Crystal, Space group, Theory, Cell volume per atom [Å^3/atom], experiment
WP, "P6_3mc, hexagonal", DFT-PBEsol, 16, WP (Pnma): volume = 14.39 Å³/atom (diffraction)